In the lab, MgSe (Fm-3m) shows a bulk modulus of 62.8 GPa (powder, energy-dispersive X-ray diffraction under pressure). When zinc-blende MgSe in F-43m is calculated with PBEsol, the K0 is 48 GPa.